Simulation summary

SnPbTi2O6 (space group I4mm)
functional: LDA
remark: doubtful: it relaxed to a cell whose proportions differ from the given one's by over 8%
calculated energy band gap: 0.98 eV

ZrPbO4 (space group I-4m2)
functional: rSCAN
calculated energy band gap: 1.99 eV

SrN3Br (space group P21/m), on the lattice of SrN3Cl
functional: DD-r2SCANH
calculated energy band gap: 6.37 eV

chalcopyrite AgTlSe2 (space group I-42d), -1.5% biaxial strain in the (100) plane
functional: optB88-vdW
calculated energy band gap: 0.00 eV
expt.: unstrained AgTlSe2 (phase not stated): band gap = 0.72 eV

CdVPd2 (space group P4/mmm)
functional: PBEsol
calculated energy band gap: 0.00 eV

Cu2ZnSnSe3Te (space group Cm), under biaxial strain of -1.2% in the (001) plane
functional: HSE06
remark: doubtful
calculated energy band gap: 0.60 eV

CdHg2Se2Te (space group Imm2), at the lattice parameters of MgHg2Se2Te
functional: HSE06
calculated energy band gap: 0.32 eV

Mg3Cu2Se5 (space group R-3m)
functional: HSE06
calculated energy band gap: 0.00 eV

cubic boron antimonide
functional: DD-r2SCANH
calculated energy band gap: 1.23 eV

CaHgI2 (space group R-3m), under biaxial strain of +4.5% in the (11-20) plane
functional: mBJ
calculated energy band gap: 3.07 eV

YOsH6 (space group R-3m)
functional: r2SCAN+SOC
calculated energy band gap: 0.00 eV

SrCu2SiSe4 (space group I-42m)
functional: r2SCAN+rVV10
calculated energy band gap: 0.90 eV

InSbSe3 (space group Cmc2_1), ε = +3% along [100], all other strain components zero
functional: HSE06+D3(BJ)
calculated energy band gap: 0.56 eV
expt.: unstrained InSbSe3 (Pnma): band gap = 0.92 eV (optical measurement)

V3Li (space group Cmmm)
functional: SCAN
calculated energy band gap: 0.00 eV

XA-type Fe2CoSi, +1.5% biaxial strain parallel to (001), zero out-of-plane strain
functional: PBEsol
calculated energy band gap: 0.00 eV

MgTiCu4 (space group F-43m), on the lattice of MgHfCu4
functional: LDA
calculated energy band gap: 0.00 eV

Ba2CaF6 (space group Immm)
functional: WC
calculated energy band gap: 6.69 eV

Sc6YBiO12 (space group R-3)
functional: HSE06
calculated energy band gap: 4.00 eV

ScTi2N3 (space group P-3m1)
functional: HSE06
calculated energy band gap: 0.00 eV

Ti2RhSi2 (space group P4/mbm)
functional: PBEsol
calculated energy band gap: 0.00 eV

In4AlN2As3 (space group R3m)
functional: r²SCAN
calculated energy band gap: 0.00 eV

Cs2KCl3 (space group P-3m1)
functional: HSE06
calculated energy band gap: 6.16 eV

Fe2P-type Pt2Ge (space group P-62m)
functional: HSE06
calculated energy band gap: 0.00 eV

KBiSSe (space group R3m)
functional: PBEsol
calculated energy band gap: 1.27 eV